Simulation summary

Within r²SCAN+rVV10, the Sc3Ge7(130) surface in Cmmm is found to have a surface energy per unit area of 1.1 J/m^2.
Within DFT (r2SCAN), Li3Ni4Al2 in P-3m1 is found to have a bulk elastic modulus of 102 GPa.
Within DFT (r2SCAN), Zn2HfO4 in C2/m (remark: without LO-TO splitting) is found to have a highest-frequency Γ mode without LO–TO splitting of 737 cm-1.
Within DFT (r2SCAN), v_{O}^0 in Mg2Ge3O8 in P4332 (O-rich growth conditions) is found to have an energy of formation of 4.8 eV.
hafnium germanate in I41/amd was studied in DD-RSH-CAM with spin-orbit coupling, where its calculated electronic band gap equals 7.7 eV.
AuO in P21/c was studied in hybrid DFT (HSE06), where its calculated direct gap E_g^dir equals 1.34 eV.
Within DFT (r2SCAN), Bi2ZnO5 in Pbca is found to have a ρ of 8.39 g cm⁻³, an E_hull (compound itself excluded from the hull) of 33 meV atom⁻¹ and a cohesive energy E_c of 3.73 eV/atom.
Within DFT (r2SCAN), Zr2Te in C2/m is found to have an atomic volume of 25 Å³/atom.
Interstitial C in Ti4N3 in R-3m was studied in DFT (r2SCAN) (remark: with one N atom pushed out of its site), where its lattice volume expansion due to a single carbon interstitial equals 2.5 Å3.
Within rev-vdW-DF2, antimony arsenide in R3m is found to have an atomic volume of 26 Å³/atom. When SbAs (R-3m) is measured, the volume is 25.35 Å³/atom (diffraction).
the MAX-phase Hf2SnN(10-12) surface was studied in DFT (r2SCAN), where its surface energy per unit area equals 1.4 J/m^2.
Within DFT (r2SCAN), LuPSe in Pnma is found to have a formation energy of -1.5 eV/atom.
LiHC2O2 in P-1 was studied in hybrid DFT (HSE06), where its calculated electronic band gap equals 4.5 eV.
Within r²SCAN+rVV10, against HSE06's band edges, Cu_{Hg} in ordered Mg0.5Hg0.5Te in R3m is found to have an acceptor level position above E_v of 0.15 eV and an ionisation energy of the defect's deepest level with respect to the closer band edge of 0.15 eV.
Within DFT (r2SCAN), GdFeNi4 in Cmmm is found to have a total magnetic moment per atom of 0.5 μB per atom. In the lab, GdFeNi4 (P6/mmm) shows a saturation moment per atom of 0.542 μB.
Sc3Fe8Al in P3m1 was studied in DFT (r2SCAN), where its formation energy equals -0.1 eV/atom.